Calculated properties

Formula  Symmetry  experimental value  Theory  Remark  Result
Ba₂PtSi  R3m  -  r²SCAN+rVV10  metallic, and in good metals electrons carry most of the heat  κ_e at 300 K (Wiedemann–Franz, r2SCAN) 10 W/m·K; ratio of bulk to shear moduli (K/G) 2.89; speed of sound (longitudinal) 2.20 km/s; v_t 1.07 km/s; mean sound speed 1.20 km/s; Debye temperature 108 K; κ_L,min 0.22 W/m·K
HfV2Ga4  I4/mmm  Debye temperature = 419 K (calorimetric, low-temperature heat capacity)  DFT (r2SCAN)  metallic, and in good metals electrons carry most of the heat  electronic part of the thermal conductivity at 300 K derived from the electrical resistivity via the W–F law 18 W/m·K; ratio of bulk to shear moduli (K/G) 1.37; speed of sound (longitudinal) 5.43 km/s; v_t 3.30 km/s; mean sound speed 3.65 km/s; Debye temperature 437 K; κ_L,min 1.1 W/m·K
La₂MgNi₂  P4/mbm  -  DFT (r2SCAN)  metallic, and in good metals electrons carry most of the heat  electronic part of the thermal conductivity at 300 K derived from the electrical resistivity via the W–F law 11 W/m·K; ratio of bulk to shear moduli (K/G) 2.69; speed of sound (longitudinal) 3.72 km/s; v_t 1.85 km/s; mean sound speed 2.08 km/s; Debye temperature 219 K; κ_L,min 0.52 W/m·K
Zr₆ON₂  Pnnm  -  DFT (r2SCAN)  metallic, and in good metals electrons carry most of the heat  electronic part of the thermal conductivity at 300 K derived from the electrical resistivity via the W–F law 5.2 W/m·K; ratio of bulk to shear moduli (K/G) 1.77; speed of sound (longitudinal) 6.52 km/s; v_t 3.70 km/s; mean sound speed 4.12 km/s; Debye temperature 485 K; κ_L,min 1.2 W/m·K
Nb4AlC3  P63/mmc  longitudinal speed of sound = 7700 m/s, or 7.7 km/s (approximate, highly textured sample), transverse speed of sound = 4270 m/s (413 MAX phase)  DFT (r2SCAN)  metallic, and in good metals electrons carry most of the heat  electronic part of the thermal conductivity at 300 K derived from the electrical resistivity via the W–F law 17 W/m·K; ratio of bulk to shear moduli (K/G) 1.47; speed of sound (longitudinal) 7.88 km/s; v_t 4.70 km/s; mean sound speed 5.20 km/s; Debye temperature 659 K; κ_L,min 1.7 W/m·K
LuRu  Pm3̄m  -  DFT (r2SCAN)  metallic, and in good metals electrons carry most of the heat  electronic part of the thermal conductivity at 300 K derived from the electrical resistivity via the W–F law 100 W/m·K; ratio of bulk to shear moduli (K/G) 2.40; speed of sound (longitudinal) 4.10 km/s; v_t 2.12 km/s; mean sound speed 2.37 km/s; Debye temperature 269 K; κ_L,min 0.67 W/m·K
YMgGaGe₂  P3m1  -  DFT (r2SCAN)  metallic, and in good metals electrons carry most of the heat  carrier thermal conductivity LσT at 300 K calculated with PBEsol 17 W/m·K; ratio of bulk to shear moduli (K/G) 1.50; speed of sound (longitudinal) 5.09 km/s; v_t 3.03 km/s; mean sound speed 3.35 km/s; Debye temperature 357 K; κ_L,min 0.80 W/m·K
Ba₃Ga₂Ge₂  Immm  -  DFT (r2SCAN)  metallic, and in good metals electrons carry most of the heat  electronic part of the thermal conductivity at 300 K derived from the electrical resistivity via the W–F law 7.2 W/m·K; ratio of bulk to shear moduli (K/G) 1.52; speed of sound (longitudinal) 3.60 km/s; v_t 2.13 km/s; mean sound speed 2.36 km/s; Debye temperature 223 K; κ_L,min 0.44 W/m·K
Sc₄HfN₄  R3̄m  -  DFT (r2SCAN)  metallic, and in good metals electrons carry most of the heat  electronic part of the thermal conductivity at 300 K derived from the electrical resistivity via the W–F law 26 W/m·K; ratio of bulk to shear moduli (K/G) 1.72; speed of sound (longitudinal) 7.03 km/s; v_t 4.02 km/s; mean sound speed 4.47 km/s; Debye temperature 567 K; κ_L,min 1.5 W/m·K
ZrSe  P6₃/mmc  -  DFT (r2SCAN)  metallic, and in good metals electrons carry most of the heat  carrier thermal conductivity LσT at 300 K calculated with PBEsol 27 W/m·K; ratio of bulk to shear moduli (K/G) 1.76; speed of sound (longitudinal) 5.56 km/s; v_t 3.16 km/s; mean sound speed 3.52 km/s; Debye temperature 386 K; κ_L,min 0.90 W/m·K
eta-Ti₃N₂  -  -  DFT (r2SCAN)  metallic, and in good metals electrons carry most of the heat  electronic part of the thermal conductivity at 300 K derived from the electrical resistivity via the W–F law 18 W/m·K; ratio of bulk to shear moduli (K/G) 1.62; speed of sound (longitudinal) 8.84 km/s; v_t 5.14 km/s; mean sound speed 5.70 km/s; Debye temperature 760 K; κ_L,min 2.1 W/m·K
Ag₃Zn  P6₃/mmc  -  DFT (r2SCAN)  metallic, and in good metals electrons carry most of the heat  electronic part of the thermal conductivity at 300 K derived from the electrical resistivity via the W–F law 140 W/m·K; ratio of bulk to shear moduli (K/G) 4.47; speed of sound (longitudinal) 3.72 km/s; v_t 1.54 km/s; mean sound speed 1.75 km/s; Debye temperature 204 K; κ_L,min 0.59 W/m·K